crystal  space group  system  functional  remark  highest optical phonon frequency at Γ [cm⁻¹]  expt.
LiHfPtAl  F-43m, No. 216  -  MACE-MPA-0 (machine-learned potential)  without LO-TO splitting  432  -
Sc6Sn2O  Fm-3m, No. 225  -  DFT (r2SCAN)  without LO-TO splitting  387  -
In3GaP2Sb2  R3m, No. 160  ε_biax = +3.6% in the (0001) plane, all other strains zero  SevenNet-0 (machine-learned potential)  without LO-TO splitting  322  -
Ru4Cu3NiP4  P-43m  -  DFT-PBEsol  without LO-TO splitting  425  -
ScGa2Al2N5  R3m, No. 160  -  DFT (r2SCAN)  without LO-TO splitting  806  -
LiAg2SbS4  I-4, No. 82  [110] axis strained uniaxially by +1%  PET-OMat-S (machine-learned potential)  without LO-TO splitting  341  -
Ga2AlNAs2  I-4m2, No. 119  -  DFT (r2SCAN)  without LO-TO splitting  473  -
NaLiZnTe2  P3m1  -  DFT-PBEsol  without LO-TO splitting  345  -
chalcopyrite CuInSe2  I-42d  +1.6% uniaxial strain along [110]  DFT (r2SCAN)  without LO-TO splitting  208  unstrained CuInSe2 (I-42d): highest zone-centre phonon 212 cm⁻¹ (unpolarised far-infrared reflectivity)
Cs4Sn3PbSb4  P3m1  -0.8% biaxial strain in the (10-10) plane  hybrid DFT (HSE06)  without LO-TO splitting  166  -
Co4PtAl5  P4/mmm, No. 123  strained +2.25% in shear between [110] and [001]  DFT-PBEsol  without LO-TO splitting  412  -
MgAlIn2  I-4m2  -  MACE-MPA-0 (machine-learned potential)  without LO-TO splitting  175  -